{"formula": "B5Al3N4As4", "sg": "R3m", "xc": "MS-B86bl", "calculated band gap [eV]": 0.00}
{"formula": "UHg2", "sg": "No. 191", "xc": "r2SCAN", "density of states within about 0.2 eV of the Fermi level [states/eV per atom]": 0.646, "mean Fermi velocity [10⁵ m/s]": 3.480, "spin polarisation near the Fermi level [%]": 45.73, "largest spin moment on one atom [μB]": 3.046}
{"formula": "Ne", "sg": "No. 225", "xc": "MN15-L", "remark": "doubtful", "hole mass (harmonic mean over directions) [m_e]": 5.136}
{"formula": "NaCrS2", "sg": "No. 164", "xc": "LDA", "volume [Å³/atom]": 16.8, "measured": "NaCrS2 (R-3m): volume = 17.77 Å³/atom (300 K, diffraction)"}